{"compound": "PbMn4Sc4Si3", "space_group": "I4mm", "system": "no spin", "method": "rMS-RPBEl", "remark": "doubtful: it includes the strain energy of another functional's geometry", "ΔE vs. FM start [meV per Mn atom]": 373.7}
{"compound": "PtNb2Te6", "space_group": "C2/m", "method": "HSE06+D3(BJ)", "theoretical band gap Eg [eV]": 0.00}
{"compound": "Co8Ir", "space_group": "I4/mmm", "system": "at 12 GPa", "method": "DFT (PBEsol)", "unit cell dimension a [Å]": 7.341, "length of lattice vector c [Å]": 3.462, "volumetric mass density [g/cm^3]": 11.81, "average nearest-neighbor distance [Å]": 2.390, "shortest Co nearest-neighbour distance [Å]": 2.376, "maximum distance from Co to its first-shell neighbors [Å]": 2.515}
{"compound": "SnCoPd", "space_group": "P4/nmm", "method": "MACE-MPA-0 (machine-learned potential)", "formation enthalpy [eV per atom]": -0.15}
{"compound": "rutile vanadium dioxide", "system": "+4.5% shear strain between [001] and [100]", "method": "BEEF-vdW", "electronic density of states near the Fermi level (within about 0.2 eV) [states/eV per atom]": 0.543, "spin polarization P close to the Fermi level [%]": 99.49, "largest local magnetic moment (spin contribution) [μB]": 1.074, "strain-induced change in total energy [meV/atom]": 7.835, "tangential stress [GPa]": 5.494}
{"compound": "CdZnCa4", "space_group": "P4/nmm", "method": "PET-MAD-S 1.6 (machine-learned potential)", "polycrystalline shear modulus in the Voigt-Reuss-Hill approximation [GPa]": 16.92, "polycrystalline Young's modulus (Hill) [GPa]": 41.33, "elastic stiffness constant C11 [GPa]": 46.31, "elastic stiffness constant C12 [GPa]": 10.38, "elastic stiffness constant C13 [GPa]": 17.76, "elastic stiffness constant C33 [GPa]": 38.13}
{"compound": "Zn3Lu2Si", "space_group": "Fmmm", "system": "on the lattice of Sc2Zn3Si", "method": "r2SCAN+SOC", "electronic density of states near the Fermi level (within about 0.4 eV) [states/eV per atom]": 0.436}
{"compound": "Al3Ga5Te3Se5", "space_group": "P3m1", "system": "+2.4% shear strain between [11-20] and [1-100]", "method": "r2SCAN+D3(BJ)", "average nearest-neighbor distance [Å]": 2.489, "shortest Ga nearest-neighbour distance [Å]": 2.414, "maximum distance from Ga to its first-shell neighbors [Å]": 2.616}
{"compound": "In2BP2As", "space_group": "Cm", "method": "hybrid DFT (HSE06)", "volumetric mass density [g/cm^3]": 5.016, "average nearest-neighbor distance [Å]": 2.205, "unit cell dimension a [Å]": 12.91, "b [Å]": 3.795, "length of lattice vector c [Å]": 5.650, "lattice angle β of the conventional cell [degrees]": 115.5}
{"compound": "Ba7As3N2", "space_group": "I4/mmm", "method": "DFT (PBEsol)", "formation enthalpy [eV per atom]": -0.87}
{"compound": "CuSc3O", "space_group": "Cmcm", "system": "-1% uniaxial strain along [100]", "method": "PET-OMat-S (machine-learned potential)", "volume [Å^3/atom]": 16.2}
{"compound": "VMo2S6", "space_group": "C2/m", "method": "optB88-vdW", "theoretical band gap Eg [eV]": 0.00}
{"compound": "PbGeBr4", "space_group": "C2/m", "method": "optB88-vdW", "remark": "doubtful: it includes the strain energy of another functional's geometry", "formation enthalpy [eV per atom]": -1.02}
{"compound": "silver tetrachloroaurate (AgAuCl4)", "space_group": "C2/m", "system": "+3% uniaxial strain along [001]", "method": "r2SCAN+D3(BJ)", "volume [Å^3/atom]": 25.9, "measured": "unstrained AgAuCl4 (C2/c): volume = 24.88 Å³/atom (diffraction)"}
{"compound": "PtCo2", "space_group": "C2/m", "system": "spins 90° spiral", "method": "DFT-LDA", "net magnetization [μB/atom]": 0.00}
{"compound": "GaW2C", "space_group": "R3m", "system": "on the lattice of Nb2GaC", "method": "DFT (PBEsol)", "bulk modulus [GPa]": 140}
{"compound": "PtLaSbO6", "space_group": "P-31c", "method": "revM06", "theoretical band gap Eg [eV]": 6.46}
{"compound": "Au6CsFrSe4", "space_group": "C2/m", "system": "+1.6% biaxial strain in the (010) plane", "method": "hybrid DFT (HSE06)", "theoretical direct band gap [eV]": 2.955, "strain-induced change in total energy [meV/atom]": 0.860, "mean in-plane stress (negative in compression) [GPa]": 0.191}
{"compound": "HgMg4O5", "space_group": "C2/m", "method": "DFT (r2SCAN)", "mean distance between the magnesium site and the 6 closest atoms [Å]": 2.145}
{"compound": "PbNbNO2", "space_group": "P4/mmm", "method": "DFT (PBEsol)", "volume [Å^3/atom]": 13.2}
{"compound": "Ag3LaGa2O6", "space_group": "C2/m", "system": "+1% uniaxial strain along [100]", "method": "hybrid DFT (HSE06)", "remark": "doubtful", "hole conductivity effective mass (directional harmonic mean) [m0]": 1.264}
{"compound": "Al3Ga3In2As8", "space_group": "P3m1", "system": "P3m1 order with 20% unlike pairs", "method": "DFT (r2SCAN)", "volume [Å^3/atom]": 24.2}
{"compound": "PtDySb", "space_group": "I-4m2", "system": "at 3 GPa", "method": "MGGAC", "net magnetization [μB/atom]": 0.00}
{"compound": "SnRu8", "space_group": "I4/mmm", "method": "PET-OMat-S (machine-learned potential)", "bulk modulus [GPa]": 248}
{"compound": "zinc tin nitride (ZnSnN2)", "space_group": "R3m", "system": "started as R3m", "method": "HSEsol", "theoretical band gap Eg [eV]": 0.00}
{"compound": "VTiGe", "space_group": "I4/mmm", "system": "+4.5% shear strain between [100] and [001]", "method": "DFT (PBEsol)", "theoretical band gap Eg [eV]": 0.00}
{"compound": "GaAg2SbSe4", "space_group": "Cmme", "method": "DFT (r2SCAN)", "volumetric mass density [g/cm^3]": 6.781, "average nearest-neighbor distance [Å]": 2.700, "unit cell dimension a [Å]": 7.929, "b [Å]": 11.26, "length of lattice vector c [Å]": 7.931, "mean distance between the gallium site and the 6 closest atoms [Å]": 2.721}
{"compound": "Al3B2As5", "space_group": "Imm2", "method": "DFT (PBEsol)", "formation enthalpy [eV per atom]": -0.12}
{"compound": "SnZrTe4", "space_group": "Cmc21", "system": "+2.25% uniaxial strain along [010]", "method": "B1WC", "theoretical direct band gap [eV]": 1.013}
{"compound": "Cd5BeS4Te2", "space_group": "P3m1", "method": "MACE-MPA-0 (machine-learned potential)", "formation enthalpy [eV per atom]": -0.55}
{"compound": "Ni3Fe", "space_group": "I4/mmm", "method": "r2SCAN-L", "net magnetization [μB/atom]": 1.21, "measured": "Ni3Fe (Cu3Au type, Pm-3m): saturation moment per atom = 1.2 μB (0 K, ordered state)"}
{"compound": "CaLi4P2", "space_group": "R-3m", "method": "PET-MAD-S 1.6 (machine-learned potential)", "formation enthalpy [eV per atom]": -0.97}